- tetragonal SrGaAlS₄ (P4/nbm, #125): an estimate of Ce³⁺'s light (r²SCAN+U ΔSCF and a learned potential's force constants) estimated Ce³⁺ Stokes shift 0.09 eV, estimated bandwidth of each component of the Ce³⁺ emission doublet at 300 K 118 meV